First-principles data

At the r2SCAN+D3(BJ) level, tetragonal Na₂TlNbO₄ in No. 121 (-3% (001) biaxial strain) shows an average volume per atom of 16.1 Å3/atom. According to PBEsol, Sr3Ca3Pt3Ag2Au in C2 (-1.2% biaxial strain in the (100) plane) has an average volume per atom of 25.0 Å3/atom. According to WC, LaAu2ZnGa2 in P-3m1 has an average volume per atom of 19.6 Å3/atom. When AgTlSe2 (P-31m) is measured, the volume is 28.01 Å³/atom (diffraction). At the mBEEF level, rhombohedral AgTlSe₂ in No. 166 shows an average volume per atom of 23.5 Å3/atom. Experiment gives MoB2 (P6/mmm) a volume of 8.27 Å³/atom (diffraction). At the r²SCAN level, beta-MoB₂ shows an average volume per atom of 9.1 Å3/atom. At the MACE-MPA-0 (machine-learned potential) level, tetragonal K₃AgBr₂ in No. 139 shows an average volume per atom of 39.4 Å3/atom. At the vdW-DF level, orthorhombic TiAuZnSn in No. 47 shows an average volume per atom of 19.0 Å3/atom. At the rev-vdW-DF2 level, tetragonal CuRhPt₄Al₆ in No. 139 shows an average volume per atom of 14.4 Å3/atom. According to PBEsol, Hf2ZrGa3Al6 in Fmmm (+0.8% biaxial strain in the (001) plane) has an average volume per atom of 17.2 Å3/atom. At the r²SCAN level, monoclinic Ba₂Zn₂Al in No. 12 shows an average volume per atom of 30.3 Å3/atom. At the r2SCAN+SOC level, tetragonal LaPtGe₂Sn in No. 107 shows an average volume per atom of 22.1 Å3/atom. According to HSE06, Cd3HgZn2Se6 in Cm has an average volume per atom of 27.1 Å3/atom. In the lab, unstrained OsB2 (Pmmn) shows a volume of 9.14 Å³/atom (diffraction). At the HSE06 level, orthorhombic OsB₂ (-1% (001) biaxial strain) shows an average volume per atom of 8.9 Å3/atom. At the vdW-DF3-opt1 level, monoclinic KRbLaBiSe₄ in No. 10 shows an average volume per atom of 31.4 Å3/atom. At the PBEsol level, monoclinic K₂CaCl₄ in No. 12 (+1% (010) biaxial strain) shows an average volume per atom of 28.7 Å3/atom. At the HSE06 level, rhombohedral Ge₃Si₆C in No. 160 shows an average volume per atom of 18.9 Å3/atom. At the PBEsol level, rhombohedral ordered AlAs₀.₄P₀.₆ in No. 160 (+0.75% (0001) biaxial strain) shows an average volume per atom of 21.6 Å3/atom. At the HSE06 level, tetragonal BaPt₂Zn₂ in No. 139 (pressurized to 2 GPa) shows an average volume per atom of 20.7 Å3/atom. In the lab, NiFe (P4/mmm) shows a volume of 11.49 Å³/atom (diffraction). At the vdW-DF2 level, L10 NiFe in P4/mmm shows an average volume per atom of 12.1 Å3/atom. According to CHGNet 0.3.0 (machine-learned potential), cubic Mn₂CoGe in No. 216 (uniaxial strain ε = +1.5% along [001]) has an average volume per atom of 11.9 Å3/atom. According to PET-OMAD-S (machine-learned potential), monoclinic PbCd₂SeTe₂ in No. 8 (uniaxial strain ε = -0.75% along [010]) has an average volume per atom of 35.2 Å3/atom. At the PBEsol level, ScZr2Al in P4/mmm shows an average volume per atom of 20.3 Å3/atom. According to r2SCAN+rVV10, orthorhombic ordered ZrS₁.₅Te₀.₅ in No. 31 has an average volume per atom of 25.9 Å3/atom. According to PBEsol, triclinic SrAg₂GeS₃Se in No. 1 has an average volume per atom of 22.5 Å3/atom.